{"formula": "MgB2GeN4", "sg": "#121", "case": "at 16 GPa", "xc": "PBEsol+D3(BJ)-ATM", "ε(0)": 10.0}
{"formula": "Ti2SSe3", "sg": "#6", "case": "-3% uniaxial strain along [100]", "xc": "HSE06+D3(BJ)", "calculated band gap E_g [eV]": 0.00}
{"formula": "MnNiGa", "sg": "#194", "xc": "PBEsol", "formation energy from the elements [eV per atom]": -0.25}
{"formula": "tetragonal PbTiO3", "sg": "P4mm", "case": "+2% biaxial strain in the (110) plane, other dimensions held", "xc": "PBEsol", "calculated lowest direct band-gap energy E_dir [eV]": 2.460}
{"formula": "Sr3CaN2Cl2", "sg": "#166", "xc": "r2SCAN", "theoretical density [g/cm3]": 3.806, "mean nearest-neighbour distance [angstrom]": 2.694, "cell length a [angstrom]": 7.880, "length of lattice vector c [angstrom]": 19.56, "average nearest-neighbor distance at the 6-coordinate Cl site [angstrom]": 3.018}
{"formula": "CaPtAuIn", "sg": "#160", "case": "on the lattice of SrPtAuIn", "xc": "r2SCAN", "calculated band gap E_g [eV]": 0.00}
{"formula": "SrZnGa", "sg": "#44", "xc": "r2SCAN", "mean atomic volume [Å³ per atom]": 23.5}
{"formula": "Ta2TiNi", "sg": "P4mm", "case": "on the lattice of Zr2TiNi", "xc": "HSE06", "calculated band gap E_g [eV]": 0.00}
{"formula": "GeTl2Se2O8", "sg": "#166", "xc": "r2SCAN", "remark": "without LO-TO splitting", "highest Γ-point phonon frequency [cm⁻¹]": 916}
{"formula": "MgCdHg2S4", "sg": "#121", "xc": "PBEsol", "remark": "without LO-TO splitting", "highest Γ-point phonon frequency [cm⁻¹]": 332}
{"formula": "RbScTe2", "sg": "#194", "xc": "PET-OMAD-S (machine-learned potential)", "lowest zone-center optical phonon frequency (negative if imaginary) [cm⁻¹]": 31.77}
{"formula": "TaMo3Au2", "sg": "#38", "xc": "HSE06", "average DOS within approximately ±0.4 eV of the Fermi level [states/eV per atom]": 0.510, "maximum zone-centre vibrational frequency of the computational cell [cm⁻¹]": 242.2}
{"formula": "MgTaI4", "sg": "#166", "xc": "r²SCAN+D3(BJ)", "formation energy from the elements [eV per atom]": -0.77}
{"formula": "Bi2AsN", "sg": "#123", "xc": "PBEsol", "remark": "without LO-TO splitting", "highest Γ-point phonon frequency [cm⁻¹]": 154}
{"formula": "NbRhPb", "sg": "#216", "xc": "r2SCAN", "formation energy from the elements [eV per atom]": -0.26}
{"formula": "stannite Cu2ZnGeSe4", "sg": "#121", "case": "-1% biaxial strain in the (001) plane", "xc": "r2SCAN", "energy relative to the unstrained structure [meV atom⁻¹]": 1.135, "avg. in-plane stress (+ = tension) [GPa]": -0.844}
{"formula": "KHF", "sg": "#12", "xc": "r2SCAN", "mean atomic volume [Å³ per atom]": 17.7}
{"formula": "YGa2", "sg": "#191", "xc": "BLYP", "mean atomic volume [Å³ per atom]": 22.2, "experiment": "volume 21.10 Å³/atom (diffraction)"}
{"formula": "Cu2InBSe4", "sg": "#82", "xc": "LDA", "conduction-band effective mass [m_0]": 0.08}
{"formula": "tetragonal copper nitroprusside (FeCuC5N6O)", "case": "-2.4% biaxial strain in the (001) plane", "xc": "HSE06", "max. atomic spin moment m_s [Bohr magnetons]": 0.778, "energy relative to the unstrained structure [meV atom⁻¹]": 13.22, "avg. in-plane stress (+ = tension) [GPa]": -4.716}
{"formula": "Hf2S3Te", "sg": "#156", "xc": "vdW-DF-C09", "average DOS within approximately ±0.2 eV of the Fermi level [states/eV per atom]": 0.242}
{"formula": "V2Ir3Al", "sg": "P4/mmm", "xc": "TM", "remark": "doubtful: the cell isn't fully relaxed", "formation energy from the elements [eV per atom]": -0.64}
{"formula": "VPt2Se4Te2", "sg": "#12", "xc": "HSE06", "average DOS within approximately ±0.2 eV of the Fermi level [states/eV per atom]": 0.201, "spin polarization near E_F [%]": 12.17, "max. atomic spin moment m_s [Bohr magnetons]": 1.882}
{"formula": "In4GaPAs4", "sg": "#44", "case": "-2.4% uniaxial strain along [010]", "xc": "PBEsol", "remark": "without LO-TO splitting", "highest Γ-point phonon frequency [cm⁻¹]": 317}
{"formula": "Mg4Pt3AuGa2", "sg": "#5", "case": "+3% biaxial strain in the (001) plane", "xc": "PBEsol", "mean atomic volume [Å³ per atom]": 18.2}
{"formula": "ScAuCu", "sg": "Cmcm", "xc": "N12", "formation energy from the elements [eV per atom]": -0.43}
{"formula": "MgZnCd2Te4", "sg": "Cm", "xc": "GW (G0W0 from r²SCAN)", "calculated lowest direct band-gap energy E_dir [eV]": 2.242}
{"formula": "Na3AuSe2", "sg": "R-3c", "xc": "evGW@r²SCAN", "calculated band gap E_g [eV]": 4.13}
{"formula": "Ag5In", "sg": "P-62m", "xc": "HSE06", "remark": "without LO-TO splitting", "highest Γ-point phonon frequency [cm⁻¹]": 153}
{"formula": "Mg2STe", "sg": "R3m", "xc": "PBEsol", "formation energy from the elements [eV per atom]": -1.06}
{"formula": "Cu2HgSiSe4", "sg": "#121", "xc": "r2SCAN", "G_Hill [GPa]": 25.46, "Hill-averaged Young's modulus [GPa]": 67.71, "elastic modulus C11 [GPa]": 89.56, "elastic modulus C12 [GPa]": 56.47, "elastic modulus C13 [GPa]": 55.91}
{"formula": "V2O3", "sg": "Immm", "xc": "r2SCAN", "mean atomic volume [Å³ per atom]": 9.7, "experiment": "V2O3 (R-3c): volume 9.86 Å³/atom (diffraction)"}